{"compound": "Ta3MoO6", "space_group": "R3", "method": "PBE", "density of states within about 0.2 eV of the Fermi level [states/eV per atom]": 0.534}
{"compound": "wurtzite InP", "method": "LDA", "volume [Å³/atom]": 25, "experimental value": "InP (F-43m): volume 25.41 Å³/atom (diffraction)"}
{"compound": "tetragonal Ba2TiPbO6", "space_group": "I4/m, #87", "system": "at the lattice parameters of Ba2ZrPbO6", "method": "r2SCAN", "mean electronic relative permittivity": 5.942, "long-wavelength refractive index (mean over directions)": 2.438}
{"compound": "cubic BaZrO3", "system": "biaxially strained by +4.5% in the (001) plane", "method": "PBE", "density [g/cm³]": 5.652, "mean distance to the nearest neighbour [Å]": 2.321, "shortest distance from Zr to its first shell of neighbours [Å]": 2.073, "longest distance from Zr to its first shell of neighbours [Å]": 2.213, "strain normal to the (001) plane [%]": -2.121, "experimental value": "unstrained BaZrO3 (cubic perovskite, Pm-3m): density 6.23 g/cm³ (theoretical density)"}
{"compound": "cubic perovskite YAlO3", "space_group": "Pm-3m, #221", "method": "PBE", "shear modulus (Hill average) [GPa]": 136.8, "Young's modulus (Hill average) [GPa]": 334.1, "elastic constant C11 [GPa]": 365.3, "elastic constant C12 [GPa]": 116.9, "elastic constant C44 [GPa]": 145.9}
{"compound": "YGaAlN3", "space_group": "P3m1", "method": "PBEsol", "remark": "without LO-TO splitting", "top optical phonon [cm-1]": 658}
{"compound": "tetragonal ordered Cd0.8Hg0.2S", "space_group": "I-4, #82", "method": "MACE-MPA-0 (machine-learned potential)", "elastic constant C44 [GPa]": 23.73}
{"compound": "monoclinic In2GeSiO7", "space_group": "Cm, #8", "system": "biaxially strained by -1.6% in the (100) plane", "method": "PBEsol", "energy relative to the unstrained cell [meV/atom]": 3.989, "mean in-plane stress, positive in tension [GPa]": -3.048}